## Cs1 Lu1 O8 S2 in C2/m
PBE results
remark: without LO-TO splitting
top optical phonon: 1210 cm-1

## PbI4 in P-43m
r2SCAN+D3(BJ) results
remark: without LO-TO splitting
top optical phonon: 152 cm-1

## zinc blende GaSb in F-43m
PET-OMat-S (machine-learned potential) results
remark: without LO-TO splitting
top optical phonon: 212 cm-1
experiment: highest zone-centre phonon = 226 cm⁻¹ (by Raman scattering, on a bulk sample)

## S8 Sn3 Ti1 in R-3m
PET-OMat-S (machine-learned potential) results
remark: without LO-TO splitting
top optical phonon: 317 cm-1

## wurtzite LiF in P63mc
PBE results
remark: without LO-TO splitting
top optical phonon: 525 cm-1
experiment: LiF (Fm-3m): highest zone-centre phonon = 305.2 cm⁻¹

## Hf1 N2 W1 in P-6m2
PET-OMat-S (machine-learned potential) results
remark: without LO-TO splitting
top optical phonon: 578 cm-1

## ordered InP0.75Sb0.25 in Amm2
GFN1-xTB (tight binding) results
remark: without LO-TO splitting
top optical phonon: 328 cm-1

## Al1 Ga1 N1 P1 in P3m1, -3% (10-10) biaxial strain, out-of-plane dimension fixed
PBEsol results
remark: without LO-TO splitting
top optical phonon: 718 cm-1

## ZnSnO2 in P4mm, at 4 GPa
rev-vdW-DF2 results
remark: without LO-TO splitting
top optical phonon: 527 cm-1

## B1 N1 in P-6m2, +3% (0001) biaxial strain
r2SCAN+rVV10 results
remark: without LO-TO splitting
top optical phonon: 1208 cm-1
experiment: unstrained B1 N1 (hexagonal, P63/mmc): highest zone-centre phonon = 1370 cm⁻¹ (Lorentz oscillator parameters from literature infrared data)

## B2 In1 N2 P1 in Imm2
PET-OMAD-S (machine-learned potential) results
remark: without LO-TO splitting
top optical phonon: 1216 cm-1

## SbAsSe2Te, sheet
PBEsol results
remark: without LO-TO splitting
top optical phonon: 221 cm-1

## omega-Ta in P6/mmm
PBEsol results
remark: without LO-TO splitting
top optical phonon: 157 cm-1

## beta-Sn in I41/amd
GFN1-xTB (tight binding) results
remark: without LO-TO splitting
top optical phonon: 209 cm-1
experiment: highest zone-centre phonon = 132.5 cm⁻¹ (β-Sn, Γ5 mode, neutron scattering)

## LuGaAl2O6 in R3
MACE-MPA-0 (machine-learned potential) results
remark: without LO-TO splitting
top optical phonon: 678 cm-1

## rock salt InN, +2.4% (001) biaxial strain, out-of-plane dimension fixed
GFN1-xTB (tight binding) results
remark: without LO-TO splitting
top optical phonon: 271 cm-1
experiment: InN (F-43m): highest zone-centre phonon = 457 cm⁻¹ (film, Raman scattering)